First-principles data

- LaBe (Pm-3m): r2SCAN (remark: without LO-TO splitting) highest-frequency Γ mode without LO–TO splitting 298 1/cm
- ScSbSTe₂, atomically thin sheet: SevenNet-l3i5+D3(BJ) (machine-learned potential) (remark: without LO-TO splitting) highest-frequency Γ mode without LO–TO splitting 262 1/cm
- La2Au2MgSn (P3m1): PBE (remark: without LO-TO splitting) highest-frequency Γ mode without LO–TO splitting 234 1/cm
- Pt2Ni2GeSi3 (Pm): MACE-MPA-0 (machine-learned potential) (remark: without LO-TO splitting) highest-frequency Γ mode without LO–TO splitting 370 1/cm
- ZnGeN₂ (P3m1): PET-OMat-S+D3(BJ) (machine-learned potential) (remark: without LO-TO splitting) highest-frequency Γ mode without LO–TO splitting 755 1/cm; vs experimental value: ZnGeN2 (Pna21): highest zone-centre phonon 785.9 cm⁻¹ (single crystal, polarized micro-Raman)
- Ti₂CO₂ (I4̄m2), under an applied pressure of 2 GPa: MACE-MPA-0 (machine-learned potential) (remark: without LO-TO splitting) highest-frequency Γ mode without LO–TO splitting 643 1/cm
- NiMn₂Fe (P4/mmm): MACE-MPA-0 (machine-learned potential) (remark: without LO-TO splitting) highest-frequency Γ mode without LO–TO splitting 245 1/cm
- B2 FeCo, under an applied pressure of 4.5 GPa: PBE (remark: without LO-TO splitting) highest-frequency Γ mode without LO–TO splitting 264 1/cm
- ordered GaSe₀.₅S₀.₅, atomically thin sheet: PET-OMAD-S (machine-learned potential) (remark: without LO-TO splitting) highest-frequency Γ mode without LO–TO splitting 332 1/cm
- Zr₄C₃Si (P6₃/mmc): PBEsol (remark: without LO-TO splitting) highest-frequency Γ mode without LO–TO splitting 633 1/cm
- AlSc₂N₃ (C2/m): PET-OMat-S (machine-learned potential) (remark: without LO-TO splitting) highest-frequency Γ mode without LO–TO splitting 697 1/cm
- GaS, atomically thin sheet, under an in-plane biaxial strain of +2.4%: PET-OMat-S (machine-learned potential) (remark: without LO-TO splitting) highest-frequency Γ mode without LO–TO splitting 326 1/cm
- rock-salt HfN (Fm3̄m): PET-OMAD-S (machine-learned potential) (remark: without LO-TO splitting) highest-frequency Γ mode without LO–TO splitting 518 1/cm
- ordered W₀.₅Mo₀.₅Te₂ (P6̄m2), ε_biax = +2% in the (0001) plane: rev-vdW-DF2 (remark: without LO-TO splitting) highest-frequency Γ mode without LO–TO splitting 279 1/cm
- Fe₃TeO₆ (R3): SevenNet-l3i5 (machine-learned potential) (remark: without LO-TO splitting) highest-frequency Γ mode without LO–TO splitting 472 1/cm
- spinel CdY₂S₄ (Fd3̄m), ε_biax = +0.5% in the (001) plane: r2SCAN (remark: without LO-TO splitting) highest-frequency Γ mode without LO–TO splitting 333 1/cm
- PbSe, sheet, +1% uniaxial strain in its plane, at right angles to a shortest lattice vector, other dimensions held: PBEsol (remark: without LO-TO splitting) highest-frequency Γ mode without LO–TO splitting 172 1/cm
- BiPt (P6₃/mmc), at the lattice parameters of MnBi: PET-OMat-S (machine-learned potential) (remark: without LO-TO splitting) highest-frequency Γ mode without LO–TO splitting 146 1/cm
- AlV (P4/mmm): SevenNet-l3i5 (machine-learned potential) (remark: without LO-TO splitting) highest-frequency Γ mode without LO–TO splitting 307 1/cm
- SnCa₂O₄ (Pbam), -1.5% [001] uniaxial strain: PBE (remark: without LO-TO splitting) highest-frequency Γ mode without LO–TO splitting 583 1/cm
- Sr2CdP2 (Ibam): PET-OMat-S (machine-learned potential) (remark: without LO-TO splitting) highest-frequency Γ mode without LO–TO splitting 269 1/cm
- SiO₂ (Imma), ε_biax = -0.8% in the (100) plane: non-SCC DFTB (tight binding) (remark: without LO-TO splitting) highest-frequency Γ mode without LO–TO splitting 1273 1/cm; vs experimental value: unstrained SiO2 (rutile (stishovite), P42/mnm): highest zone-centre phonon 967 cm⁻¹ (Raman scattering)
- hexagonal GaInO3 (P63/mmc): LDA (remark: without LO-TO splitting) highest-frequency Γ mode without LO–TO splitting 671 1/cm
- LiScAuSn (F-43m): PET-OMat-S (machine-learned potential) (remark: without LO-TO splitting) highest-frequency Γ mode without LO–TO splitting 328 1/cm